Li₃PS₂Se₂ (C2), neutral Se vacancy defect, cell size N_atoms = 32 / HSE06@PBE / calculated largest energy gap near the Fermi level: 2.904 eV / calculated energy gap between occupied and unoccupied states: 2.904 eV
wolframite TaInO₄ (P2/c) / hybrid DFT (HSE06) / calculated largest energy gap near the Fermi level: 5.099 eV / calculated energy gap between occupied and unoccupied states: 5.099 eV
AlGaN₂ (P3m1), neutral antisite Al on the Ga sublattice (site 1 of 2), cell size N_atoms = 32 / PBE0@PBE / calculated largest energy gap near the Fermi level: 4.731 eV / calculated energy gap between occupied and unoccupied states: 4.731 eV
CsO₃Cl (P2₁/m), substitutional Se on the Cl site, 25% Se-doped / PBE0@PBE / calculated largest energy gap near the Fermi level: 4.864 eV / calculated energy gap between occupied and unoccupied states: 2.952 eV / total spin moment m_s of the cell: 1 μ_B / maximum site-projected spin moment: 0.145 μ_B
stishovite (SiO2) (P42/mnm), Sn substituting for Si, 1 in 8 / mBJ / calculated largest energy gap near the Fermi level: 6.084 eV / calculated energy gap between occupied and unoccupied states: 6.084 eV [measured: undoped SiO2 (P42/mnm): optical gap = 8.75 eV (single crystal, 290 K, optical absorption threshold)]
lonsdaleite Ge, neutral Ge self-interstitial, cell size N_atoms = 48 / WC / calculated largest energy gap near the Fermi level: 0.217 eV / calculated energy gap between occupied and unoccupied states: 0.000 eV
Zn₂Mg₅O₇ (I4/mmm), substitutional Ga on the Mg site (site 1 of 3), 10% Ga-doped / PW91 / calculated largest energy gap near the Fermi level: 1.127 eV / calculated energy gap between occupied and unoccupied states: 0.000 eV
HfZrBa₂O₆ (P4/mmm), neutral O vacancy defect (next to 2 Zr), cell size N_atoms = 30 / rev-vdW-DF2 / calculated largest energy gap near the Fermi level: 2.713 eV / calculated energy gap between occupied and unoccupied states: 0.168 eV
cubic BiLi₃ / AM05 / calculated largest energy gap near the Fermi level: 0.328 eV / calculated energy gap between occupied and unoccupied states: 0.328 eV [measured: band gap = 0.7 eV (thermal gap)]
ZrHf₂GeO₈ (P2/m), neutral antisite Zr on the Hf sublattice, cell size N_atoms = 24 / HSE06@PBE / calculated largest energy gap near the Fermi level: 4.386 eV / calculated energy gap between occupied and unoccupied states: 4.386 eV
InGaAl2Se6 (R3), neutral Se vacancy (site 1 of 2), 30-atom cell / HSE06@PBE / calculated largest energy gap near the Fermi level: 1.243 eV / calculated energy gap between occupied and unoccupied states: 1.243 eV
Al₂AsSb (P4̄m2), neutral H in an interstitial position, cell size N_atoms = 32 / DFT-PBEsol (remark: doubtful: the moment doesn't fit the electron count, so bands are partly filled on this k-mesh) / calculated largest energy gap near the Fermi level: 0.543 eV / calculated energy gap between occupied and unoccupied states: 0.000 eV